Simulation summary

Task: estimate the HSE06 result for RhZn7 in Fm-3m.
Answer: density of states within about 0.4 eV of the Fermi energy 0.284 states/eV per atom

Task: estimate the PBEsol result for L12 SnNi3 in Pm-3m.
Answer: atomic volume 12.4 Å^3/atom
In experiments on SnNi3 (Pm-3m), the volume is 13.03 Å³/atom (diffraction).

Task: estimate the r2SCAN result for In3Al2As5 in C2/m.
Answer: formation enthalpy -0.18 eV/atom

Q: What does r2SCAN give for a (11-20) film of Ba2PdGe (thickness ≈ 9 Å, indices referred to the ordered cell)?
A: The density of states within about 0.2 eV of the Fermi energy is 0.793 states/eV per atom.